Calculated properties

- tetragonal Fe2B (space group No. 140): GGA-PBEsol cell volume per atom 8.6 Å^3/atom; vs experiment: volume = 9.24 Å³/atom (diffraction)
- orthorhombic CoPS (space group No. 31): r2SCAN+rVV10 cell volume per atom 13.3 Å^3/atom
- hexagonal MnO (space group No. 189): HSE cell volume per atom 12.1 Å^3/atom; vs experiment: MnO (Fm-3m): volume = 10.96 Å³/atom (diffraction)
- rhombohedral InHgPSe (space group No. 160): r²SCAN cell volume per atom 27.4 Å^3/atom